DFT results

Crystal & Symmetry & Case & lab value & Method & Remark & Result \\
\hline
F$_{6}$RhSb & R$\bar{3}$ & - & - & RPA@r2SCAN & doubtful: it includes the strain energy of another functional's geometry & ΔH$_{f}$ -1.88 eV/atom \\
Li2BiAsO6 & C2 & - & - & DFT (PBEsol) & doubtful & hole effective mass (harmonic mean over directions) 2.707 mₑ \\
Cs2PdCl6 & Fm-3m & - & - & DFT (PBEsol) & - & volume 29.2 Å³ per atom \\
SrZnAg & P-6m2 & - & - & mBEEF & doubtful: it includes the strain energy of another functional's geometry & ΔH$_{f}$ -0.32 eV/atom \\
Cs2AgInCl6 double perovskite & Fm-3m & - & - & HSE06 hybrid DFT & - & calculated smallest direct gap 2.578 eV \\
Sc$_{3}$TiZn$_{4}$ & P4/mmm & - & - & MACE-MPA-0 (machine-learned potential) & without LO-TO splitting & highest-frequency Γ mode without LO–TO splitting 196 cm⁻¹ \\
CaO$_{2}$ (calcium peroxide) & C2/c & (001)-plane biaxial strain: -3% & - & r2SCAN meta-GGA & without LO-TO splitting & highest-frequency Γ mode without LO–TO splitting 912 cm⁻¹ \\
PdV$_{8}$ & I4/mmm & external pressure of 3 GPa & - & PBEsol+DMFT & - & largest screened d-shell local moment in the paramagnetic phase 0.215 μ_B; maximum equal-time d-shell moment 1.915 μ_B; quasiparticle mass enhancement 1.290 \\
CCuS$_{2}$W$_{2}$ & P3m1 & - & - & TM & - & volume 14.1 Å³ per atom \\
ordered Si$_{0.4375}$Ge$_{0.5625}$ & P3m1 & under uniaxial strain of +1.6% in the [0001] direction & - & PET-OMat-S (machine-learned potential) & without LO-TO splitting & highest-frequency Γ mode without LO–TO splitting 463 cm⁻¹ \\
AlTi$_{2}$Zn & P4/mmm & - & - & SevenNet-0 (machine-learned potential) & - & Hill-averaged shear modulus G$_{H}$ 26.56 GPa; VRH Young's modulus 74.54 GPa; elastic tensor component C$_{11}$ 148.4 GPa; elastic tensor component C$_{12}$ 119.8 GPa; elastic tensor component C$_{13}$ 114.1 GPa; elastic tensor component C$_{33}$ 165.3 GPa \\
vanadium aluminum carbide MAX phase & - & - & formation enthalpy -188 kJ/mol (give or take 0.037, at 298 K, from a reaction's equilibrium temperature) & PET-OMAD-S (machine-learned potential) & - & ΔH$_{f}$ -0.58 eV/atom \\
Ca2Ge4As3P & Pm & - & - & rVV10 & - & bulk modulus K 45 GPa \\
Ga$_{2}$S$_{2}$Te & Cc & under uniaxial strain of -1.5% in the [100] direction & - & HSE06 hybrid DFT & - & volume 26.1 Å³ per atom \\
L10 IrNb & - & under uniaxial strain of -1% in the [100] direction & unstrained IrNb (phase not stated): band gap 0 eV (a metal, no gap) & r2SCAN meta-GGA & - & calculated VBM–CBM gap 0.00 eV \\
F$_{4}$SbTl & C2 & - & - & HISS & without LO-TO splitting & highest-frequency Γ mode without LO–TO splitting 549 cm⁻¹ \\
Mg$_{2}$O$_{3}$Zn & Immm & external pressure of 4 GPa & - & optB88-vdW & - & volume 9.6 Å³ per atom \\
Au$_{2}$CaIn & Fm$\bar{3}$m & - & - & HISS+SOC & - & average DOS within approximately ±0.2 eV of the Fermi level 0.299 states/eV per atom; ⟨v$_{F}$⟩ 12.21 10⁵ m/s \\
CsFH$_{2}$Sr & P4/mmm & external pressure of 1.5 GPa & - & DD-r2SCANH+SOC & - & calculated VBM–CBM gap 5.32 eV \\
9R-BaRuO3 & R-3m & +1.8% shear strain between [1-100] and [11-20] & - & DFT (PBEsol) & - & lowest optical-branch frequency at the BZ center (negative for an imaginary mode) 53.05 cm⁻¹ \\
ZnGeP$_{2}$ (zinc germanium phosphide) & I$\bar{4}$2d & in the ZnGeAs$_{2}$ lattice & - & DFT (PBEsol) & - & lowest optical-branch frequency at the BZ center (negative for an imaginary mode) 97.85 cm⁻¹ \\
Al2BP3 & I-4m2 & - & - & B3LYP & - & calculated VBM–CBM gap 2.37 eV \\
SSc$_{3}$Zn & Pm$\bar{3}$m & - & - & HSE06 hybrid DFT & - & calculated VBM–CBM gap 0.00 eV \\
trigonal silver fulminate (AgCNO) & - & external pressure of 12 GPa & - & r2SCAN meta-GGA & doubtful: two programs disagree under PBEsol & longest N–X distance (X = first-shell neighbor) 1.229 Å \\